DFT results

compound, symmetry, system, theory, remark, result, expt.
cubic PtBaP, P2₁3, "neutral O interstitial (Oᵢ), 24-atom cell, from the pure elements", PW91, doubtful: it includes the strain energy of another functional's geometry, formation enthalpy -2.47 eV, -
tetragonal NbHfZr₂O₈, I4̄2m, -, GGA-PBE, -, average volume per atom 11.4 Å3/atom, -
L10 PtCo, P4/mmm, "(1 1 0)-oriented surface, 3.8 Å film", GGA-PBEsol, -, surface formation energy 2.51 J/m², -
cubic KBH₄, F4̄3m, "(1 1 0)-oriented surface, 9.5 Å film", GGA-PBE, -, ionization potential (IP) 6.52 eV, -
monoclinic Cd₄S₃Se, Cm, "(0 1 0)-oriented surface, 6.4 Å film", LDA, doubtful: it includes the strain energy of another functional's geometry, surface formation energy 0.47 J/m², -
A15 SnNb₃, Pm3̄n, -, GGA-PBE, -, formation energy per atom -0.18 eV/atom, "NbSn0.3333 (alloy, Pm-3n): formation enthalpy = -21.59 kJ/mol (298 K, Knudsen effusion mass spectrometry at high temperature)"
orthorhombic SrBaSi₁₂, Amm2, -, LDA, -, "average DOS within approximately ±0.4 eV of the Fermi level 0.286 states/eV per atom; energy of mixing ΔE_mix (reference states: SrSi₆ and BaSi₆, both in space group Cmcm) 0.860 meV atom⁻¹", -
diaspore (HAlO₂), Pnma, "(1 1 0)-oriented surface, 6.9 Å film", GGA-PBEsol, -, theoretical band gap 3.11 eV, -
monoclinic Sn₂GeSiO₈, P2/m, "neutral O vacancy (V_O) (next to 1 Ge and 2 Sn), 48-atom cell", GGA-PBEsol, -, mean radial shift ⟨Δr⟩ of the defect's first neighbours (negative if inward) -0.056 angstrom; max. displacement of host atoms 0.167 angstrom, -
tetragonal Ni₂ScSi₂, I4/mmm, "(1 0 0)-oriented surface, 3.8 Å film", r²SCAN, -, average DOS within approximately ±0.2 eV of the Fermi level 0.668 states/eV per atom, -
GeSi2N4, P21/m, "(010) surface, 7.4 Å film", PBE+D3(BJ), -, theoretical min. direct gap 1.083 eV, -
rhombohedral WSSe, R3m, "2D form, 2 layers", HSE06, -, theoretical band gap 1.53 eV, "WSSe (R3m): optical gap = 1.84 eV (film, 1 layer, photoluminescence band centre)"
cubic Zr₃CeO₈, Pm3̄m, -, MACE-MPA-0 (machine-learned potential), -, K_0 223 GPa, -
rhombohedral SnSi₃, R3m, "(112̄0)-oriented surface, 6.1 Å film, hydrogen-capped", GGA-PBE, -, ionization potential (IP) 4.84 eV, -
rhombohedral GaCuTe₂, R3̄m, -, GGA-PBE, -, average volume per atom 23.0 Å3/atom, -
w-BN, -, "(112̄0)-oriented surface, 5.1 Å film", revPBE, doubtful: it includes the strain energy of another functional's geometry, surface formation energy 1.92 J/m², -